BiO2 (C2/c)
functional: r²SCAN
volume: 14 Å³/atom
measured: volume = 13.98 Å³/atom (diffraction)